NiAsSe [Pmn21] / hybrid DFT (HSE06) / atomic volume: 16.9 Å³/atom; vs lab value: NiAsSe (P213): volume 16.66 Å³/atom (diffraction)